AgBi2Cu3O7 (P2/m, #10) was studied in HSE06 (remark: the magnetic order is undecided), where its net spin moment equals 0.0 μB per atom.
Na4NiO3 (C2/m, #12) was studied in r2SCAN+U, where its four-phonon contribution to the total scattering rate of heat-carrying phonons at room temperature (BTE, r2SCAN+U) equals 11.0 %.
HgGa2Si6Se2 (R-3m, #166) was studied in TASK, where its theoretical TASK lowest direct band gap minus fundamental band gap equals 0.51 eV.
The (112) surface of alpha-Ta5Si3 (I4/mcm) was studied in r²SCAN, where its γ_surf equals 2.4 J m-2.
NaSi2P3 (Cmc21, #36) was studied in HSE06, where its formation energy equals -0.3 eV/atom.
Within r²SCAN, Sc3Pd (Cmcm) is found to have a formation energy of -0.5 eV/atom.
ordered Na0.5Li0.5MoOBrF4 (P-1, #2) (scheme: MBD-FI, parts: layers) was studied in the tool for HSE06 with many-body dispersion, where its HSE06 exfoliation energy without dispersion correction equals -2.0 meV/Å².
Within r²SCAN, Be4Ge3O10 (Pmn21, #31) is found to have a mean atomic volume of 8 Å³ per atom.
Within r²SCAN, CaNd5P2S4 (C2/m, #12) is found to have a variation of reflectance R with polarisation at 633 nm of 4 points, an imaginary part of the interband dielectric function averaged over 800–2500 nm of 6.2, a volume-normalized absorption cross-section of a small spherical particle in water, averaged over λ = 700–1350 nm of 32.5 μm² per μm³ and a volume-normalized absorption cross-section of a small spherical particle in water, averaged over λ = 400–700 nm of 10.3 μm² per μm³.
inverse spinel MgIn2O4 (Imma, #74) was studied in r²SCAN, where its theoretical band gap equals 2.0 eV.
Within r2SCAN+U, MnVO3 (Cc, #9) is found to have a formation energy of -2.3 eV/atom.
Experiment gives Mn3N2 (I4/mmm) an ordered moment of 3.4 μB (for Mn, 11 K, neutron powder diffraction). Within r²SCAN, η-Mn3N2 is found to have a largest local moment of 3.39 μB, a J_s of 0.00 T, an absolute spin polarisation at the Fermi level of 0.00 % and an energy gain of the FM state over the most stable alternative spin configuration of -263 meV per magnetic atom.